YNi2 (Fd-3m): calculated and measured properties

Volume. Measurements give 15.36 Å³/atom (diffraction) and 15.26 Å³/atom (diffraction). Calculations give 14.71 Å³/atom with PET-OMAD-S (machine-learned potential), 14.89 Å³/atom with TM, 15.49 Å³/atom with revPBE, 16.18 Å³/atom with BLYP, 15.46 Å³/atom with GGA-PBE, 14.48 Å³/atom with vdW-DF-C09, 14.71 Å³/atom with GGA-PBEsol, 15.43 Å³/atom with SevenNet-l3i5 (machine-learned potential), 15.51 Å³/atom with MACE-MPA-0 (machine-learned potential), 15.56 Å³/atom with optPBE-vdW, 15.1 Å³/atom with HSE, 14.17 Å³/atom with DFT-LDA, 15.05 Å³/atom with r²SCAN and 14.58 Å³/atom with HSEsol.

Lattice constant a. Experiment gives 7.154 Å (diffraction), 7.17 Å (diffraction) and 7.12 Å (diffraction). Calculations give 6.99 Å with DFT-LDA, 7.068 Å with GGA-PBEsol, 7.121 Å with r²SCAN and 7.186 Å with GGA-PBE.